Ir₂Bi₂O₇ in Fd3̄m (-0.75% isotropic strain within the (111) plane) was studied in r²SCAN, where its calculated band gap equals 0.00 eV. Measurements on unstrained Ir2Bi2O7 (Fd-3m) find a band gap of 0 eV (a metal, no gap).
SiSe₂ in P3̄m1 (+2.25% isotropic strain within the (0001) plane) was studied in TASK, where its calculated band gap equals 1.50 eV. Measurements on unstrained SiSe2 (phase not stated) find a band gap of 2.4 eV.